Simulation summary

At the GGA-PBEsol level, Al5Ga3As6Sb2 (space group Cm) shows a cell volume per atom of 24.3 Å³/atom.
According to r²SCAN, Ag2 Al2 Ba2 Ga1 Sn3 (space group C2) has a cell volume per atom of 26.1 Å³/atom.
According to r²SCAN, AgSnCl3 (space group R-3) has a cell volume per atom of 27.3 Å³/atom.
At the rVV10 level, TaMo2ReSe8 (space group Pmm2) shows a cell volume per atom of 21.4 Å³/atom.
At the r²SCAN level, Pd3PtCu4 (space group Im-3m) shows a cell volume per atom of 13.3 Å³/atom.
According to r²SCAN, TlIn2WO3F3 (space group R3) has a cell volume per atom of 17.8 Å³/atom.
According to PET-OMat-S (machine-learned potential), Cs1 S3 V1 (space group P$\bar{1}$) has a cell volume per atom of 29.3 Å³/atom.
At the MS1 level, MgZnGeSiAs4 (space group I-4) shows a cell volume per atom of 23.3 Å³/atom.
According to rev-vdW-DF2, Hf2 S1 Se7 Sn1 Zr1 (space group Cm) has a cell volume per atom of 25.8 Å³/atom.
At the r2SCAN+D3(BJ)-ATM level, Cs1 Li1 O4 Se1 (space group F$\bar{4}$3m) shows a cell volume per atom of 19.0 Å³/atom.
According to r2SCAN+D3(BJ), Bi1 Sb1 Sc2 Te6 (space group Pm) has a cell volume per atom of 31.6 Å³/atom.
According to GGA-PBEsol, VMo4Ir5 (space group P4/mmm) has a cell volume per atom of 14.3 Å³/atom.
At the GGA-PBEsol level, Ag1 Cu1 Pt6 Zn1 (space group Fmm2) shows a cell volume per atom of 14.6 Å³/atom.
At the r2SCAN+D3(BJ) level, In4 S1 Se3 (space group P1) shows a cell volume per atom of 26.1 Å³/atom.
At the r²SCAN level, Co2 La1 Ru1 (space group R3m) shows a cell volume per atom of 19.3 Å³/atom.
At the r²SCAN level, Cd1 N6 (space group C2) shows a cell volume per atom of 14.1 Å³/atom.
At the r²SCAN level, Ag1 Co4 Nb2 W1 (space group Pmmm) shows a cell volume per atom of 13.4 Å³/atom.
According to r²SCAN, Y2TeS (space group P63/mmc) has a cell volume per atom of 24.9 Å³/atom.
At the rigid-ion Morse (force field) level, Al2 Ge2 O7 (space group C2/c) shows a cell volume per atom of 11.4 Å³/atom. When it is measured, the volume is 11.39 Å³/atom (diffraction).
According to GGA-PBEsol, Sc3 Se1 Si1 (space group P2$_{1}$/m) has a cell volume per atom of 21.2 Å³/atom.
At the HSE level, Bi1 Ca2 Pb2 S1 Sb1 (space group I4mm) shows a cell volume per atom of 32.3 Å³/atom.
At the GGA-PBEsol level, BaAg2VS4 (space group I222) shows a cell volume per atom of 22.5 Å³/atom.
At the r²SCAN level, Ba1 Cd2 (space group Imma) shows a cell volume per atom of 31.8 Å³/atom.
According to PET-MAD-S 1.6 (machine-learned potential), Zr2Si (space group P-62m) has a cell volume per atom of 19.9 Å³/atom. When Zr2Si (I4/mcm) is measured, the volume is 19.39 Å³/atom (diffraction).